When Cs3V4F12 (space group R3m) is calculated with r²SCAN+U (remark: the magnetic order is undecided), the largest local moment is 2.25 Bohr magnetons, the magnetisation μ0M is 0.00 T and the energy change from FM to the most stable non-FM ordering is -3 meV per magnetic atom.
We ran r²SCAN+U on sodium iron oxide (NaFeO3) (space group R-3, rhombohedral) and found that its largest local moment is 2.68 Bohr magnetons, its magnetisation μ0M is 0.00 T and its energy change from FM to the most stable non-FM ordering is -87.6 meV per magnetic atom.
We ran r²SCAN on titanium platinum indium silicide (TiPt4InSi) (space group P4/mmm, tetragonal) and found that its largest local moment is 0.63 Bohr magnetons, its magnetisation μ0M is 0.00 T, its spin polarization ratio at the Fermi energy (absolute value) is 0.0 % and its energy change from FM to the most stable non-FM ordering is -5 meV per magnetic atom.
We ran r²SCAN+U on actinium nickel cobalt oxide (Ac2NiCoO6) (space group P4/mmm, tetragonal) and found that its largest local moment is 1.88 Bohr magnetons, its magnetisation μ0M is 0.29 T, its spin polarization ratio at the Fermi energy (absolute value) is 100 % and its energy change from FM to the most stable non-FM ordering is 41 meV per magnetic atom.
When NaTiSi2O6 (space group C2/c, monoclinic) is calculated with GGA-PBE, the largest local moment is 0.65 Bohr magnetons, the magnetisation μ0M is 0.10 T and the energy change from FM to the most stable non-FM ordering is 1 meV per magnetic atom.
We ran r²SCAN on EuFeO2 (space group P4/mmm) and found that its largest local moment is 6.59 Bohr magnetons, its magnetisation μ0M is 0.75 T, its spin polarization ratio at the Fermi energy (absolute value) is 79 % and its energy change from FM to the most stable non-FM ordering is -113 meV per magnetic atom.
We ran r²SCAN on Fe4Co2NiIr intermetallic (space group P4/mmm, tetragonal) and found that its largest local moment is 3.18 Bohr magnetons.
When cubic PbMoO3 is calculated with r²SCAN+rVV10, the largest local moment is 0.82 Bohr magnetons, the magnetisation μ0M is 0.00 T, the spin polarization ratio at the Fermi energy (absolute value) is 0.0 % and the energy change from FM to the most stable non-FM ordering is -135 meV per magnetic atom.
When iron vanadium oxide (Fe3VO6) (space group P1, triclinic) is calculated with r²SCAN+U, the largest local moment is 4.01 Bohr magnetons, the magnetisation μ0M is 0.11 T and the energy change from FM to the most stable non-FM ordering is -162 meV per magnetic atom.
Measurements on NaFeO2 (R-3m) find a saturation moment per atom of 1.25 μB (in a saturating field, pulsed-field magnetization to 25 T). Measurements on NaFeO2 (β, Pna21) find an ordered moment of 4.2 μB (for Fe, 290 K). We ran r²SCAN+U on sodium iron oxide (NaFeO2) (space group I-4m2, tetragonal) and found that its largest local moment is 3.68 Bohr magnetons, its magnetisation μ0M is 0.00 T and its energy change from FM to the most stable non-FM ordering is -305 meV per magnetic atom.
When lanthanum rhenium arsenide (LaRe4As12) (space group Im-3, cubic) is calculated with r²SCAN, the largest local moment is 0.70 Bohr magnetons, the magnetisation μ0M is 0.16 T, the spin polarization ratio at the Fermi energy (absolute value) is 67 % and the energy change from FM to the most stable non-FM ordering is 12 meV per magnetic atom.
We ran r²SCAN+U on Mn3O4(OH)2 (space group C2, monoclinic) and found that its largest local moment is 4.03 Bohr magnetons and its magnetisation μ0M is 1.34 T.
When rubidium manganese iron sulfide (RbMnFeS3) (space group C2/c, monoclinic) is calculated with r²SCAN+rVV10, the largest local moment is 3.99 Bohr magnetons, the magnetisation μ0M is 0.00 T and the energy change from FM to the most stable non-FM ordering is -328 meV per magnetic atom.
We ran GGA-PBEsol on sodium cobalt oxide (NaCo3O6) (space group Cm, monoclinic) (remark: the magnetic order is undecided) and found that its largest local moment is 0.51 Bohr magnetons, its magnetisation μ0M is 0.00 T, its spin polarization ratio at the Fermi energy (absolute value) is 0.0 % and its energy change from FM to the most stable non-FM ordering is 0.0 meV per magnetic atom.
We ran r²SCAN on groutite (MnO(OH)) and found that its largest local moment is 3.21 Bohr magnetons, its magnetisation μ0M is 0.00 T and its energy change from FM to the most stable non-FM ordering is -63 meV per magnetic atom.
We ran r²SCAN on Ti3FeB5 (space group Amm2) (remark: the magnetic order is undecided) and found that its largest local moment is 2.22 Bohr magnetons, its magnetisation μ0M is 0.18 T, its spin polarization ratio at the Fermi energy (absolute value) is 25 % and its energy change from FM to the most stable non-FM ordering is 0.0 meV per magnetic atom.
We ran r²SCAN on GdTeI6 (space group P1) and found that its largest local moment is 7.00 Bohr magnetons, its magnetisation μ0M is 0.00 T and its energy change from FM to the most stable non-FM ordering is -4 meV per magnetic atom.
We ran r²SCAN on Eu4B2O9 (space group P-1, triclinic) (remark: the magnetic order is undecided) and found that its largest local moment is 5.94 Bohr magnetons, its magnetisation μ0M is 1.40 T and its energy change from FM to the most stable non-FM ordering is 0.0 meV per magnetic atom.
When D03-type V3Ga is calculated with GGA-PBE, the largest local moment is 1.24 Bohr magnetons, the magnetisation μ0M is 0.00 T, the spin polarization ratio at the Fermi energy (absolute value) is 0.0 % and the energy change from FM to the most stable non-FM ordering is -48 meV per magnetic atom.
When sodium iron oxide (Na3Fe5O8) (space group P-4, tetragonal) is calculated with r²SCAN+rVV10, the largest local moment is 3.52 Bohr magnetons, the magnetisation μ0M is 0.17 T and the energy change from FM to the most stable non-FM ordering is -292 meV per magnetic atom.
When KNa2Ni3O6 (space group Cm) is calculated with r²SCAN+U, the largest local moment is 1.01 Bohr magnetons, the magnetisation μ0M is 0.00 T and the energy change from FM to the most stable non-FM ordering is -5 meV per magnetic atom.
When lithium magnesium vanadium fluoride (LiMgVF7) (space group C2, monoclinic) is calculated with r²SCAN+U (remark: the magnetic order is undecided), the largest local moment is 0.78 Bohr magnetons, the magnetisation μ0M is 0.10 T and the energy change from FM to the most stable non-FM ordering is 0.0 meV per magnetic atom.
When Ti4PbBi (space group I4mm) is calculated with r²SCAN, the largest local moment is 0.98 Bohr magnetons, the magnetisation μ0M is 0.14 T and the spin polarization ratio at the Fermi energy (absolute value) is 27 %.
When Mn2OF2 (space group Pna21, orthorhombic) is calculated with r²SCAN+U, the largest local moment is 4.14 Bohr magnetons, the magnetisation μ0M is 0.00 T and the energy change from FM to the most stable non-FM ordering is -77 meV per magnetic atom.
When ZrMnPt2 (space group Fm-3m) is calculated with r²SCAN (remark: the magnetic order is undecided), the largest local moment is 4.26 Bohr magnetons, the magnetisation μ0M is 0.00 T, the spin polarization ratio at the Fermi energy (absolute value) is 0.0 % and the energy change from FM to the most stable non-FM ordering is -1 meV per magnetic atom.
When CuMnF4 (space group P-1) is calculated with r²SCAN+U, the largest local moment is 4.25 Bohr magnetons, the magnetisation μ0M is 0.68 T and the energy change from FM to the most stable non-FM ordering is -45 meV per magnetic atom.
When lithium vanadium cobalt arsenide (Li2VCoAs2) (space group P-4m2, tetragonal) is calculated with GGA-PBE, the largest local moment is 1.02 Bohr magnetons, the magnetisation μ0M is 0.00 T, the spin polarization ratio at the Fermi energy (absolute value) is 0.0 % and the energy change from FM to the most stable non-FM ordering is -32 meV per magnetic atom.
When GdZn3 (space group Pm-3m) is calculated with r²SCAN, the largest local moment is 7.39 Bohr magnetons, the magnetisation μ0M is 0.00 T, the spin polarization ratio at the Fermi energy (absolute value) is 0.0 % and the energy change from FM to the most stable non-FM ordering is -98 meV per magnetic atom.
We ran r²SCAN on Mo6Cr2CN (space group Fm-3m) and found that its largest local moment is 3.07 Bohr magnetons, its magnetisation μ0M is 0.00 T, its spin polarization ratio at the Fermi energy (absolute value) is 0.0 % and its energy change from FM to the most stable non-FM ordering is -100 meV per magnetic atom.
We ran r²SCAN on RhN (space group Fm-3m) (remark: the magnetic order is undecided) and found that its largest local moment is 0.09 Bohr magnetons, its magnetisation μ0M is 0.10 T, its spin polarization ratio at the Fermi energy (absolute value) is 54 % and its energy change from FM to the most stable non-FM ordering is 0.6 meV per magnetic atom.
As measured, BiUTe (P4/nmm) has a saturation moment per atom of 0.7333 μB (single crystal, along c, 2 K, VSM magnetisation against field). We ran r²SCAN+rVV10 on bismuth uranium telluride (BiUTe) (space group P4/nmm, tetragonal) (remark: the magnetic order is undecided) and found that its largest local moment is 2.72 Bohr magnetons, its magnetisation μ0M is 0.37 T, its spin polarization ratio at the Fermi energy (absolute value) is 73 % and its energy change from FM to the most stable non-FM ordering is 2 meV per magnetic atom.
Experimentally, MgFe2O4 (spinel, Fd-3m) has an ordered moment of 2.48 μB (for Fe, Fe3+ on octahedral B site, 14 mol% Mg on A sites, neutron diffraction) and a saturation magnetisation of 0.138 T (298 K, depends on heat treatment). We ran r²SCAN+rVV10 on magnesium iron oxide (MgFe2O4) (space group Imma, orthorhombic) and found that its largest local moment is 3.79 Bohr magnetons, its magnetisation μ0M is 0.00 T and its energy change from FM to the most stable non-FM ordering is -324 meV per magnetic atom.